Simulation summary

revPBE, under hydrostatic pressure predicts that ilmenite FeTiO3 in R-3 has a B$_{0}$ of 150 GPa. Experimentally, FeTiO3 (R-3) has a bulk modulus of 170 GPa (ilmenite, refined with K' = 8).

RPBE gives foordite tin niobate a cell parameter a of 17.513 Å, a unit-cell edge length b of 4.967 Å, a lattice parameter c of 5.769 Å and an interaxial angle β of 92.61 °. As measured, SnNb2O6 (C2/c) has a = 17.12 Å (film, 20 nm, X-ray diffraction, on the paper's own axes).

r2SCAN predicts that B2 ScAl in Pm$\bar{3}$m, No. 221 has a formation energy from the elements of -0.5 eV per atom.

diffusion Monte Carlo predicts that 1T-ZrS2 in P-3m1 (on the r2SCAN+rVV10 structure) has an atomisation energy per atom of 5.75 eV per atom. In the lab, it shows a cohesive energy of 5.98 eV per atom (heats of formation).

PBE0 predicts that zircon-type cerium vanadate has a theoretical E$_{gap}$ of 3.0 eV. As measured, it has a band gap of 1.8 eV (powder, diffuse reflectance).

r2SCAN gives scheelite-type NaIO4 in I41/a (on the r2SCAN+rVV10 structure) (remark: of the electrons alone, at long wavelengths) a refractive index n of 1.75 and a n$_{max}$ − n$_{min}$ of 0.0500. As measured, NaIO4 (I41/a) has a refractive index of 1.705 (H0_4, tetragonal, at 589 nm, in the basal plane).

PBEsol gives orthorhombic lanthanum rhodate a cell parameter a of 5.772 Å, a unit-cell edge length b of 7.828 Å and a lattice parameter c of 5.425 Å. In experiments on it, a = 5.7, b = 7.897, c = 5.524 Å (294 K, diffraction, on the paper's own axes).

rVV10 gives PtHg$_{2}$ in P4/mmm, No. 123 an average volume per atom of 24 A^3/atom. Experimentally, it has a volume of 21.33 Å³/atom (diffraction).

B3LYP predicts that rock-salt sodium fluoride in Fm$\bar{3}$m, No. 225 (single point on the r2SCAN geometry) has a theoretical direct band gap of 8.85 eV. Experiment gives it a band gap of 11.6 eV (NaCl structure).

BEEF-vdW predicts that cubic rubidium borohydride in F$\bar{4}$3m, No. 216 has a formation energy from the elements of -0.4 eV per atom. In the lab, RbBH4 (face-centred cubic, Fm-3m) shows a formation enthalpy of -59 kcal/mol (298 K).

vdW-DF2 predicts that Cs$_{2}$W$_{3}$O$_{9}$(TeO$_{3}$) in P6$_{3}$, No. 173 has a theoretical direct band gap of 2.82 eV.

PBE+D3 gives lanthanum hexaboride (LaB$_{6}$) in Pm$\bar{3}$m, No. 221 a B$_{0}$ of 181 GPa. Experiment gives LaB6 (Pm-3m) a bulk modulus of 164 GPa (CaB6 type).

LDA predicts that Bi$_{2}$CdS$_{4}$ in C2/m, No. 12 has an average volume per atom of 23 A^3/atom.

revPBE+D3 predicts that Zr$_{3}$Al in Pm$\bar{3}$m, No. 221 has a formation energy from the elements of -0.3 eV per atom.

HSE06 predicts that orthorhombic yttrium orthoferrite has a theoretical E$_{gap}$ of 3.6 eV. As measured, it has a band gap of 2.6 eV (n-type electrode).

r2SCAN predicts that NdVO4 in I41/amd has a highest zone-center phonon frequency with LO-TO splitting of 956 cm^-1.